Simulation summary

Ni2Si2Zr (I4/mmm), (110) plane strained biaxially by -2.25% by HSE06 => softest optical mode frequency at q = 0 (negative if unstable) 165.8 cm^-1
GaBNAs (P-6m2), -1% biaxial strain in the (0001) plane by r2SCAN+D3(BJ) => computed E_gap 0.30 eV
stannous iodide (R-3m), constrained to the PbI2 lattice by LDA => computed minimum direct band gap 1.530 eV [observed: SnI2 (layered 2H-PbI2 type (1T) monolayer, P-3m1): band gap = 2.94 eV (monolayer, film, scanning tunnelling spectroscopy)]
Hg3S2Te2Zn (Amm2) by PET-MAD-S 1.6+D3(BJ) (machine-learned potential) => θ_D^el 162.5 K
In3AlN3As (P3m1) by LAK => computed E_gap 0.00 eV
ordered Ge0.6875Sn0.3125 (P3m1) by PBEsol => softest optical mode frequency at q = 0 (negative if unstable) 22.40 cm^-1
NiPSr2 (Amm2), constrained to the Ca2NiP lattice by LDA => density of states N(E) averaged over approximately E_F ± 0.2 eV 0.642 states/eV per atom, mean carrier speed at the Fermi energy 2.727 10⁵ m/s
HfSb2Y2Zr (Immm) by HSE12s => density of states N(E) averaged over approximately E_F ± 0.4 eV 0.804 states/eV per atom, energy of mixing ΔE_mix (reference states: YZrSb and YHfSb, both in space group I4/mmm) -2.668 meV per atom
Na2RbSc3Se6 (Cm) by TASK (remark: doubtful) => directionally averaged hole effective mass (harmonic mean) 0.520 m_e
AgCl6Ta (R-3) by PET-OMAD-S+D3(BJ) (machine-learned potential) => bulk modulus B_0 28 GPa
tetragonal zirconium(IV) oxide, uniaxial strain ε = +2% along [001] by PBEsol => volume per atom 11.3 Å3/atom [observed: unstrained ZrO2 (P42/nmc): volume = 11.16 Å³/atom (diffraction)]
Au2GaMn (Fm-3m), constrained to the MnCu2Ga lattice by PBEsol => computed E_gap 0.00 eV
AlCW2 (P63/mmc), (10-10) plane strained biaxially by -0.75% by mBEEF => volume per atom 12.8 Å3/atom
anatase-type tin(IV) oxide (I41/amd) by RPA@r2SCAN => energy per atom referenced to the Pnma structure -77.81 meV per atom
tin monocarbide (Cm) by HSE06 => density of states N(E) averaged over approximately E_F ± 0.4 eV 0.115 states/eV per atom
Cd2CsKPo2S (Cm) by HSE06 => minimum first-shell coordination distance d_min of S 2.506 Å, longest S bond length in the first coordination shell 2.511 Å